Formula; Symmetry; Functional; Remark; Result; experiment
rhombohedral cadmium metastannate; #167; LDA; -; hole eff. mass (directional harmonic avg.) 2.117 m_e; -
orthorhombic indium niobate; #18; SevenNet-0 (machine-learned potential); -; volume per atom 12.7 Å^3/atom; InNbO4 (P2/c): volume 11.96 Å³/atom (diffraction)
Cu2SnSiCl12; P-1; r²SCAN; -; "ρ_calc 2.864 g/cm^3; average nearest-neighbor distance ⟨d_NN⟩ 2.252 angstrom; unit cell dimension a 6.967 angstrom; b 7.181 angstrom; unit cell dimension c 8.820 angstrom; Cl-site bond distance averaged over the first neighbor shell 2.416 angstrom"; -
orthorhombic C3H20N4O10; #42; LDA; doubtful: it includes the strain energy of another functional's geometry; heat of formation -1.17 eV per atom; -
tetragonal Ca4BiTe2Br; #139; PBEsol; -; volume per atom 31.1 Å^3/atom; -
cubic Ca2C; #225; HSE06; -; volume per atom 20.6 Å^3/atom; -
rhombohedral Ga3Se2; #166; SevenNet-0 (machine-learned potential); doubtful: it relaxed to a cell whose proportions differ from the given one's by over 8%; volume per atom 22.9 Å^3/atom; -
GdCuF6; R-3m; MS-PBEl; doubtful; CBM effective mass 1.13 m_e; -
rhombohedral Pb4Si3; #160; r²SCAN; -; electronic density of states near the Fermi level (within about 0.4 eV) 0.282 states/eV per atom; -
cubic CrAlF6; #225; HSE06; -; computed band gap 5.28 eV; -
Sr3Al2O6; R-3c; MACE-MPA-0 (machine-learned potential); -; "C44 14.23 GPa; polycrystalline Poisson's ratio ν (Hill average) 0.350; longitudinal acoustic velocity (polycrystalline average) 4.948 km/s; transverse sound velocity v_t of the polycrystalline aggregate 2.378 km/s; Θ_D (elastic) 318.1 K"; -
tetragonal BaAg2GeSi; #107; PET-OMat-S (machine-learned potential); -; heat of formation -0.30 eV per atom; -